Calculated properties

1. CsNaPb2Br6 (space group P4/mmm), at 3 GPa: GGA-PBE atomic volume 38.1 Å³/atom
2. Hf2TiVO8 (space group Cm): CHGNet 0.3.0 (machine-learned potential) atomic volume 13.4 Å³/atom
3. 6H-ZnS, under uniaxial strain of -3% in the [0001] direction: PET-OMAD-S (machine-learned potential) atomic volume 18.9 Å³/atom [experimental value: unstrained ZnS (16-layer polytype, P63mc): volume = 19.78 Å³/atom (diffraction)]
4. wurtzite AlP: GGA-PBE atomic volume 20.9 Å³/atom
5. InB6N7 (space group Fmm2): GFN1-xTB (tight binding) atomic volume 10.3 Å³/atom
6. Sn2CGe (space group R3m): DFT-LDA atomic volume 21.8 Å³/atom
7. atokite (Pd3Sn): GGA-PBEsol atomic volume 15.7 Å³/atom [experimental value: volume = 15.71 Å³/atom (diffraction)]
8. ZnSe (space group P63mc): DFT-LDA atomic volume 21.7 Å³/atom [experimental value: ZnSe (F-43m): volume = 22.76 Å³/atom (diffraction)]
9. Zn2InAl3O8 (space group Cm), +2% uniaxial strain along [100]: GGA-PBE atomic volume 10.9 Å³/atom
10. SiGe (space group I-4m2): DFT-LDA atomic volume 16.3 Å³/atom
11. Pb2BiTaO6 (space group R-3): LAK atomic volume 15.7 Å³/atom
12. SnSiGe2 (space group P3m1), -2.4% uniaxial strain along [11-20]: GFN1-xTB (tight binding) atomic volume 25.3 Å³/atom
13. ilmenite-type MnSnO3 (space group R-3): r²SCAN atomic volume 12.1 Å³/atom [experimental value: volume = 12.02 Å³/atom (diffraction)]
14. Be3MgO4 (space group I-42m), (100)-plane biaxial strain: -0.5%: GGA-PBE atomic volume 8.1 Å³/atom
15. BaSrTi2O6 (space group Cm): WC atomic volume 12.3 Å³/atom
16. FeCo2Ni (space group P4/mmm): GGA-PBEsol atomic volume 10.6 Å³/atom